optB88-vdW predicts that PbFCl-type SrClF has a unit cell dimension a of 4.121 angstrom and a unit-cell edge length c of 6.981 angstrom. In the lab, it shows a = 4.126 Å (PbFCl type).
OFR2 gives tetragonal AuI (P42/ncm) a unit cell dimension a of 4.240 angstrom and a unit-cell edge length c of 14.244 angstrom. Experimentally, it has a = 4.35, c = 13.73 Å (diffraction).
r2SCAN+rVV10 gives orthorhombic Ca2CuO3 (Immm) a unit cell dimension a of 3.228 angstrom, a unit-cell parameter b of 3.764 angstrom and a unit-cell edge length c of 12.114 angstrom. As measured, Ca2CuO3 (Immm) has a = 3.259, b = 3.779, c = 12.239 Å (diffraction, on the paper's own axes).
BLYP predicts that hexagonal ReB2 (P63/mmc) has a unit cell dimension a of 2.946 angstrom and a unit-cell edge length c of 7.548 angstrom. In experiments on ReB2 (P63/mmc), a = 2.899, c = 7.475 Å (powder, 300 K, X-ray diffraction).
SCAN predicts that mixed-valence perovskite CsAuI3 has a unit cell dimension a of 8.287 angstrom and a unit-cell edge length c of 12.149 angstrom. In the lab, it shows a = 8.285, c = 12.085 Å (tetragonal distorted perovskite, single crystal, 298 K, single-crystal X-ray diffraction).
PBE+D3 predicts that orthorhombic Ba4B11O20F (Cmc21) has a unit cell dimension a of 18.934 angstrom, a unit-cell parameter b of 10.737 angstrom and a unit-cell edge length c of 8.658 angstrom. When it is measured, a = 18.811, b = 10.715, c = 8.603 Å (296 K, diffraction, on the paper's own axes).
optB88-vdW gives pyrophanite (MnTiO3) (R-3) a unit cell dimension a of 5.123 angstrom and a unit-cell edge length c of 14.230 angstrom. As measured, MnTiO3 (R-3) has a = 5.126 Å (ilmenite).
vdW-DF3-opt2 predicts that Cs2CuNbSe4 (Fddd) has a unit cell dimension a of 5.779 angstrom, a unit-cell parameter b of 14.386 angstrom and a unit-cell edge length c of 25.109 angstrom. As measured, Cs2CuNbSe4 (Fddd) has a = 5.804, b = 14.486, c = 25.418 Å (293 K, diffraction, on the paper's own axes).